Computed values

Crystal & Space group & Case & measured & Theory & Volume [Å³ per atom] \\
\hline
TaW2Mo & C2/c & - & - & EAM (force field) & 16.3 \\
Zr2SC MAX phase & - & - & volume 15.12 Å³/atom (diffraction) & DFT (PBEsol) & 15.0 \\
HfSiS & P4/nmm & - & volume 16.52 Å³/atom (diffraction) & AM05 & 16.1 \\
double perovskite MoZnBa2O6 & - & - & - & r2SCAN meta-GGA & 13.3 \\
O3-NaCoO2 & R-3m & -4.5% uniaxial strain along [0001] & - & PET-MAD-S 1.6 (machine-learned potential) & 9.0 \\
Cu2CaSi2 & I4/mmm & - & volume 16.32 Å³/atom (diffraction) & DFT-LDA & 15.3 \\
SiO2 & P6222 & +1% uniaxial strain along [1-100] & unstrained SiO2 (P6222): volume 13.23 Å³/atom (diffraction) & BKS (force field) & 13.9 \\
Al2PAs & Pmn21 & - & - & r2SCAN+D3(BJ)-ATM & 21.5 \\
Pb2HfTiO6 & P4/mmm & at 5 GPa & - & DFT (PBEsol) & 12.7 \\
α-Si3N4 & P31c & - & volume 10.49 Å³/atom (diffraction) & PET-OMAD-S (machine-learned potential) & 10.5 \\
SiGe5Sb8 & Pm & - & - & DFT-LDA & 31.9 \\
Mo3Ti2HfN6 & P3m1 & - & - & SCAN & 10.1 \\
ZnCdEuP2 & P3m1 & (11-20) biaxial strain, ε = +3% & - & MACE-MPA-0 (machine-learned potential) & 22.6 \\
Cd2TeSe & Cm & -3% uniaxial strain along [010] & - & PET-MAD-S 1.6 (machine-learned potential) & 31.7 \\
LiSbSe2 & Cm & -3% biaxial strain in the (001) plane & - & PET-OMAD-S (machine-learned potential) & 22.1 \\
PbAl2Mn2Ge & P4mm & - & - & MACE-MPA-0 (machine-learned potential) & 16.9 \\
PtHfCa2O6 & C2/m & - & - & DFT (PBEsol) & 11.8 \\
SnMgGe2Sb4 & Cm & - & - & r2SCAN meta-GGA & 26.6 \\
AlGa4InP6 & P3m1 & - & - & SevenNet-l3i5 (machine-learned potential) & 21.8 \\
In2AlTe2S2 & P3m1 & - & - & PBE+D3(BJ) & 27.3 \\
klockmannite cupric selenide & - & ε_[0001] = +1.6%, uniaxial & unstrained CuSe (P63/mmc): volume 19.31 Å³/atom (diffraction) & PET-OMat-S (machine-learned potential) & 20.6 \\
NbTiHf2N4 & P2/m & - & - & DFT (PBE) & 11.0 \\
Al2SeS & P-6m2 & - & - & PBE+D3(BJ) & 22.9 \\
HfTiO4 (hafnium titanate) & Pc & - & - & DFT (PBEsol) & 10.5 \\